Calculated properties

BaPd3Si in Imma, (110) surface by r2SCAN+rVV10 => electron work function 3.68 eV
tetragonal GaZnAg6 in P4/mmm, #123, (112) surface plane by r2SCAN => γ_surf 0.86 J m-2
rhombohedral NbZrC2 in R-3m, #166 by PBEsol => magnetic moment per atom 0.00 μB per atom
Ti3Si2 in P4/mbm, (211) surface by the study of adsorption in BEEF-vdW (on RPBE's structures) => BEEF-vdW ensemble uncertainty in the H adsorption energy 0.07 eV
rhombohedral Hf4LiSe8 in R-3m, #166 by r2SCAN+rVV10 => formation enthalpy -1.54 eV per atom
Ag2AlBSe4 in I-4 by HSE06 => volume per atom 21.9 A^3/atom
orthorhombic Sn5Rh3La2 in Ibam, #72 by r2SCAN+rVV10 => K_0 108 GPa
orthorhombic Pt3La2Ge in Pmm2, #25 by r2SCAN => K_0 108 GPa
orthorhombic SnFe5 in Cmmm, #65, (111) surface plane by r2SCAN => electron work function 3.98 eV
Ruddlesden-Popper Sr3Fe2O6 in I4/mmm, (001) surface by r2SCAN+U => γ_surf 0.75 J m-2
rhombohedral thallium bismuth telluride in R-3m, #166, start: r²SCAN by GW (G0W0@r2SCAN) => theoretical E_g 0.88 eV
Ca7Cu16MgS16 in P-3m1, (01-12) surface by r2SCAN => γ_surf 0.48 J m-2
orthorhombic Ni4LaSi in Cmmm, #65 by r2SCAN => formation enthalpy -0.50 eV per atom
orthorhombic NiY2Dy in Pnma, #62 by r2SCAN (remark: 4f moments left out) => maximum atomic magnetic moment μ_max 0.07 μ_B, μ_0M_s 0.07 T, absolute spin polarisation at the Fermi level 6 %, energy advantage of parallel spin alignment over the best alternative arrangement 5 meV per magnetic atom
GaSiO3 in C2/c by r2SCAN+rVV10 => volumetric mass density 4.37 g/cm^3, E_compound − E_competing phases 174 meV atom⁻¹, cohesive energy 5.63 eV per atom
Au2InGa in P21/m by r2SCAN+rVV10 => K_0 95 GPa
hexagonal Ti4SiN2 in P6_3/mmc, #194, (10-10) surface plane by r2SCAN => electron work function 3.84 eV
Mo6Ni7 in R-3m by r2SCAN => volume per atom 12.7 A^3/atom
orthorhombic Zn16SrBa7O24 in Fmmm, #69, (001) surface plane by r2SCAN => γ_surf 0.99 J m-2
rhombohedral Cu4KAs2 in R-3m, #166 by r2SCAN => volume per atom 17.8 A^3/atom
rhombohedral Sn4CaTe5 in R-3m, #166 by r2SCAN => conduction-band density of states effective mass 0.35 m₀, m*_DOS,h 0.09 m₀, average hole effective mass (r2SCAN) 0.08 m₀, minimum energy separation to the next conduction band for states near the CBM 0.09 eV, lightest principal electron mass 0.27 m₀, maximum directional electron effective mass 0.85 m₀
trigonal InSiSe3 in P-31m, #162 by r2SCAN => magnetic moment per atom 0.00 μB per atom
trigonal HgAs2O6 in P-31m, #162 by r2SCAN+rVV10 => volume per atom 11.4 A^3/atom; vs expt.: volume = 11.28 Å³/atom (293 K, diffraction)
triclinic CaAsP2 in P-1, #2 by HSE06 => theoretical E_g 0.36 eV